Computed values

When ThSbTe (P4/nmm) (+2% biaxial strain in the (100) plane) is calculated with r2SCAN, the volume per atom is 30.9 Å^3/atom.

When tetragonal BiOBr (P4/nmm) is calculated with PBE+D3(BJ), the volume per atom is 20.9 Å^3/atom. When it is measured, the volume is 20.64 Å³/atom (diffraction).

When antifluorite Rb2S (Fm-3m) is calculated with PBEsol, the volume per atom is 37.7 Å^3/atom. Experiment gives it a volume of 37.31 Å³/atom (diffraction).

We ran PBEsol on BaSr2Cl6 (P-6) and found that its volume per atom is 25.6 Å^3/atom.

We ran rigid-ion Morse (force field) on ilmenite NiTiO3 (R-3) (+1.2% biaxial strain in the (0001) plane) and found that its volume per atom is 10.6 Å^3/atom. In experiments on unstrained NiTiO3 (R-3), the volume is 10.08 Å³/atom (diffraction).

We ran PBEsol on In2Cu (P4/mmm) (at 20 GPa) and found that its volume per atom is 17.2 Å^3/atom.

When SnZrTi2O8 (Pmm2) (at 9 GPa) is calculated with SevenNet-l3i5 (machine-learned potential), the volume per atom is 10.5 Å^3/atom.

We ran PBE+U on sarcopside-type Ni3P2O8 and found that its volume per atom is 11.0 Å^3/atom. Experiment gives Ni3P2O8 (P21/c) a volume of 10.65 Å³/atom (diffraction).

When beta-copper monoselenide is calculated with r2SCAN, the volume per atom is 19.7 Å^3/atom. In the lab, CuSe (P63/mmc) shows a volume of 19.31 Å³/atom (diffraction).

We ran PBEsol on Li4BaN2 (I4_1/amd) and found that its volume per atom is 14.7 Å^3/atom.

We ran LDA on HfTa2C3 (Cmcm) and found that its volume per atom is 11.1 Å^3/atom.

When WMoS4 (R3m) (+1% biaxial strain in the (0001) plane) is calculated with PBE+D3(BJ), the volume per atom is 17.5 Å^3/atom.